First-principles data

| compound | symmetry | case | method | remark | result | measured |
|---|---|---|---|---|---|---|
| zincblende SZn | F-43m, #216 | +2% axial strain along [111] at fixed cross-section | GW (G₀W₀@PBE) | - | calculated E_g (direct) 3.201 eV | unstrained SZn (zinc blende, F-43m): band gap 3.7 eV |
| Sr2InVO6 | Fm-3m | - | AM05 | - | calculated E_g (direct) 1.744 eV | - |
| C3Nb2Ta | P-6m2, #187 | - | PET-MAD-S 1.6 (machine-learned potential) | without LO-TO splitting | top zone-centre optical mode 693 1/cm | - |
| rutile HfO2 | P42/mnm | - | PBEsol | doubtful: two programs disagree under PBEsol | G_H 106.7 GPa; polycrystalline Young's modulus (Hill) 277.0 GPa; elastic constant C33 491.6 GPa; ν_VRH 0.298 | HfO2 (P21/c): shear modulus 109.2 GPa (powder, sonic resonance at room temperature), Young's modulus 283.6 GPa (powder, sonic resonance at room temperature); HfO2 (phase not stated): Poisson's ratio 0.2 |
| PbSe | Fm-3m, #225 | at the lattice parameters of SnSe | PBEsol | - | bulk modulus K 75 GPa | PbSe (rock salt, Fm-3m): bulk modulus 47.9 GPa (298 K, high-pressure neutron powder diffraction) |
| IrNa4O6Ru | C2, #5 | at 2 gigapascals | PBEsol | - | calculated band gap 0.18 eV | - |
| Mg2CrCo5B2 | P4/mbm | - | PBE | - | largest atomic spin magnetic moment 1.030 Bohr magnetons | - |
| Ag7Cd | Cmmm | +2% biaxial strain in the (010) plane | GFN1-xTB (tight binding) | - | V/N 19.0 A^3/atom | - |
| FeI4Li | - | two-dimensional crystal | LDA | - | total magnetic moment per atom 0.00 μB per atom | - |
| VSn2S6 | P-3m1 | at 1 GPa | r2SCAN | - | spin polarization near the Fermi level 92.68 %; largest atomic spin magnetic moment 1.394 Bohr magnetons | - |
| Co6Pd | C2/m, #12 | ε_biax = -1% in the (100) plane | PET-OMat-S (machine-learned potential) | - | V/N 11.5 A^3/atom | - |
| ordered Pt2Ge0.5Si0.5 | P-6m2, #187 | - | r2SCAN | - | average DOS within approximately ±0.2 eV of the Fermi level 0.425 states/eV per atom | - |
| CGePb4Sn2 | Pm, #6 | - | r2SCAN | doubtful: it includes the strain energy of another functional's geometry | enthalpy of formation 0.44 eV/atom | - |
| ordered AlTe0.5S0.5 | Fmmm, #69 | at 3 gigapascals | PBEsol | - | V/N 21.6 A^3/atom | - |
| Ge3N4 | P31c, #159 | - | PBEsol | - | V/N 12.4 A^3/atom | - |
| I3InTl2 | Cmmm, #65 | - | LDA | - | effective mass of electrons 0.25 m_e | - |
| MoNbS2Se2 | P-6m2 | - | MACE-MPA-0 (machine-learned potential) | doubtful: it includes the strain energy of another functional's geometry | enthalpy of formation -0.79 eV/atom | - |
| ordered Ge0.25Si0.75 | P3m1, #156 | at 2 gigapascals | GFN1-xTB (tight binding) | - | direction-averaged hole mass m_h (harmonic mean) 0.325 m_e | - |
| CMoTi | I-4m2, #119 | ε_biax = +0.5% in the (001) plane | PBE | - | strain component in the direction normal to (001) -0.466 % | - |
| BiLiO3 | R-3c, #167 | - | PBE | - | effective mass of electrons 0.54 m_e | - |
| Cr6FeNi | Pm-3, #200 | - | PBE | - | D_calc 7.776 g/cc; average nearest-neighbor distance ⟨d_NN⟩ 2.299 Å; a 4.499 Å; ⟨d_NN⟩ (Cr site, 14-fold coordination) 2.614 Å | - |
| GeMoSi | P4/mmm, #123 | ε_biax = +1.5% in the (001) plane | WC | - | average DOS within approximately ±0.2 eV of the Fermi level 0.136 states/eV per atom | - |
| MgSnCSe | R3m | -0.8% uniaxial strain along [11-20] | PBEsol | - | a 3.850 Å; c lattice constant 20.25 Å; D_calc 4.510 g/cc; average nearest-neighbor distance ⟨d_NN⟩ 2.246 Å; smallest first-neighbour distance of tin 2.016 Å; longest Sn–X distance (X = first-shell neighbor) 2.016 Å | - |
| ordered W0.5Mo0.5Te2 | P-6m2, #187 | - | rev-vdW-DF2 | - | enthalpy of formation -0.15 eV/atom | - |
| Pt3Zn3SiSn | Amm2 | - | PET-OMAD-S (machine-learned potential) | - | G_H 14.20 GPa; polycrystalline Young's modulus (Hill) 41.22 GPa | - |
| FePS3 | C2/m | +1.2% biaxial strain in the (001) plane | optB88-vdW | not the ground state | largest atomic spin magnetic moment 3.287 Bohr magnetons; strain energy per atom 2.580 meV/atom; average in-plane normal stress (+ tensile, − compressive) 1.768 GPa | unstrained FePS3 (monoclinic layered, C2/m): ordered moment 4.52 μB (single crystal, for Fe, 2 K, single-crystal neutron diffraction) |
| Ba2O6PbSn | P4/mmm, #123 | - | r2SCAN | - | V/N 15.0 A^3/atom | - |
| CsCl-type AuZn | - | - | AM05 | - | V/N 15.3 A^3/atom | volume 16.23 Å³/atom (diffraction) |
| Hf3NbO8 | Pm-3m, #221 | ε_biax = -3% in the (001) plane | r2SCAN | - | D_calc 10.39 g/cc; average nearest-neighbor distance ⟨d_NN⟩ 2.139 Å; smallest first-neighbour distance of hafnium 2.142 Å; longest Hf–X distance (X = first-shell neighbor) 2.147 Å; strain component in the direction normal to (001) 1.508 % | - |
| AlAsGaN | Pmm2, #25 | - | PET-OMat-S (machine-learned potential) | - | enthalpy of formation -0.37 eV/atom | - |
| Zr3VO8 | Pm-3m | at 8 GPa | HSE06 | - | calculated band gap 0.00 eV | - |
| S3W | Pm-3m, #221 | - | LDA | - | enthalpy of formation -0.20 eV/atom | - |